When Np1 O3 Rb1 in Pm-3m, #221 is calculated with r2SCAN+rVV10, the crystal density is 7.76 g/cm^3, the energy above the convex hull of competing phases is 48 meV/atom and the E<sub>coh</sub> is 5.84 eV atom⁻¹.
We ran a Pourbaix diagram (r2SCAN, with tabulated energies of ions and oxides) on Ca3 Hf1 O9 Si2 in P2<sub>1</sub>/c, #14 (pH: 7) and found that its thermodynamic driving force for aqueous decomposition at pH 7 and a potential of 1.23 V is 0.16 eV atom⁻¹, its fraction of non-O, non-H atoms dissolved or released as gas at pH 7 and 1.23 V is 67 % and its volume of oxygen-bearing solid decomposition products relative to the original volume at 1.23 V and pH 7 is 0.3.
When Co1 Sc1 Si1 in P4/nmm, #129 is calculated with DFT (r2SCAN), the ΔE<sub>f</sub> is -0.74 eV atom⁻¹.
When the (111) surface plane of B6 Co20 Ga3 in Fm-3m, #225 (slab: large) is calculated with DFT (r2SCAN), the oxygen adsorption energy calculated with the r²SCAN functional is -0.54 eV.
We ran DFT (r2SCAN) on C1 O5 Ti4 in C2, #5 and found that its crystal density is 4.47 g/cm^3, its energy above the convex hull of competing phases is 140 meV/atom, its E<sub>coh</sub> is 6.71 eV atom⁻¹ and its total DOS at the Fermi energy is 0.39 per eV per atom.
When HfTi4Bi4 in I4/m is calculated with DFT (r2SCAN), the crystal density is 9.14 g/cm^3, the energy above the convex hull of competing phases is 4 meV/atom, the E<sub>coh</sub> is 4.06 eV atom⁻¹ and the total DOS at the Fermi energy is 0.53 per eV per atom.
When As28 Be1 In32 P4 in R3m, #160 (ISPIN = 1) is calculated with r2SCAN+rVV10, the V/N is 27.4 Å^3/atom.
We ran DFT (r2SCAN) on the (001) surface of Ba7SrW8O32 in I-4 and found that its γ<sub>surf</sub> is 0.44 J/m².
We ran r2SCAN+rVV10 on Cu1 Sc1 Sr1 Te3 in Cmcm, #63 and found that its hydrogenic donor binding energy is 29.3 meV, its a<sub>B</sub>* of a hydrogen-like donor is 12.3 Å and its effective static dielectric constant seen by a point charge is 19.8.
When Er2 In5 Ni3 in Cmc2<sub>1</sub>, #36 is calculated with DFT (r2SCAN) (remark: 4f moments left out), the total magnetic moment per atom is 0.00 μB per atom.
When B4 La5 N9 in Pbcm, #57 is calculated with DFT (r2SCAN), the ΔE<sub>f</sub> is -1.57 eV atom⁻¹.
We ran r2SCAN+rVV10 on Hg2 I1 Sb1 in P-4m2, #115 (ISPIN = 1) and found that its crystal density is 7.24 g/cm^3 and its E<sub>coh</sub> is 1.51 eV atom⁻¹.
We ran DFT (r2SCAN) on the (210) surface of ScHf4TaGe4 in P4/m and found that its γ<sub>surf</sub> is 1.87 J/m².
When the (110) surface of chalcopyrite AgGaSe2 in I-42d (atoms: as cut, against: water) is calculated with band alignment (HSE06, as a correction to r2SCAN+rVV10), the height of the HSE06 conduction band edge above the water reduction level at pH 7 is -0.16 eV, the VBM offset below the O₂/H₂O redox level at pH 7 (HSE06) is 0.36 eV and the HSE06 minimum band-edge margin for overall water splitting at neutral pH is -0.16 eV.
We ran hybrid DFT (HSE06) on rubidium tin tribromide in Pnma, #62 and found that its computed bandgap energy is 3.35 eV.
When Ca7 Hg1 O88 Ta32 in P312, #149 is calculated with hybrid DFT (HSE06), the computed bandgap energy is 4.39 eV.
When Fe19 O48 Si12 in P-1, #2 is calculated with DFT (r2SCAN), the maximum atomic magnetic moment μ<sub>max</sub> is 3.79 μ_B, the saturation magnetisation μ_0M_s is 0.05 T and the E(lowest non-FM order) − E(FM) is -66 meV per magnetic atom.
When the (010) surface plane of Ca1 La1 Mn1 Nb1 O6 in Pc, #7 (on: cation) is calculated with r2SCAN+U, the adsorption energy of atomic hydrogen on a metal or metalloid cation is 0.22 eV.
We ran hybrid DFT (HSE06) on Ba2 S3 Zn1 in Pnma, #62 and found that its computed bandgap energy is 2.91 eV. As measured, Ba2 S3 Zn1 (Pnma) has a band gap of 3.18 eV (powder, optical absorption spectrum).
We ran r2SCAN+rVV10 on the (110) surface of Sc6Pt5 in Immm and found that its γ<sub>surf</sub> is 1.59 J/m².
When Be31 Fe1 O32 in Fmm2, #42 is calculated with r2SCAN0 (remark: the magnetic order is undecided), the maximum atomic magnetic moment μ<sub>max</sub> is 3.22 μ_B and the saturation magnetisation μ_0M_s is 0.10 T.
We ran r2SCAN+U on LuV2O6 in P-1 and found that its compression modulus is 110 GPa.
We ran DFT (r2SCAN) on CaPtZn in Pnma and found that its ΔE<sub>f</sub> is -0.86 eV atom⁻¹.
We ran r2SCAN+U on Lu2 Mn1 O6 Ti1 in P2<sub>1</sub>/c, #14 and found that its crystal density is 7.99 g/cm^3 and its energy above the convex hull of competing phases is 16 meV/atom.